Simulation summary

Formula  Space group  System  expt.  Method  Remark  Result
hexagonal cerium(III) oxide  -  -  Ce2O3 (P321): volume = 15.80 Å³/atom (diffraction)  HSE06 hybrid DFT  -  volume 15.8 Å³/atom
fluorite-type strontium fluoride  -  -  cohesive energy = 5.3 eV per atom  r2SCAN meta-GGA  -  cohesive energy 5.42 eV per atom
Rb2In2(Te4O10)(TeO3)2  P-1  -  -  r²SCAN+rVV10  -  formation energy -1.44 eV/atom
Ti₂InC MAX phase  -  -  -  r²SCAN+rVV10  without LO-TO splitting  highest zone-center phonon frequency 639 cm-1
ZnCr₂O₄ (zinc chromite)  Fd3̄m  geometry optimized at the r²SCAN+U level  -  CAM-B3LYP  -  calculated least direct gap 8.05 eV
Cs₂MgSn₃Se₈  P2₁2₁2₁  -  -  HSE06 hybrid DFT  it relaxed far from the starting structure  formation energy -0.86 eV/atom
CaIrO3  Cmcm  -  -  r2SCAN meta-GGA  -  spin moment of Ir 0.45 μB
full-Heusler Ni₂VSn  -  -  -  BEEF-vdW, with its ensemble's spread  -  formation energy -0.11 eV/atom
ZnMn₂O₄ (zinc manganite)  I4₁/amd  -  -  BLYP  in its own antiferromagnetic order  net magnetic moment 0.00 μB/atom
BiCdO₂Cl  P2₁/m  -  -  HSE06 hybrid DFT  -  calculated least direct gap 4.30 eV
monoclinic chromium(III) chloride  -  -  optical gap = 3.1 eV (monoclinic layered, optical transmission)  HSE06+D3  D3 may have made this false  calculated band gap 3.92 eV
orthorhombic PdSe2  Pbca  -  -  PBE0  -  highest phonon at Γ with LO-TO splitting 286 cm⁻¹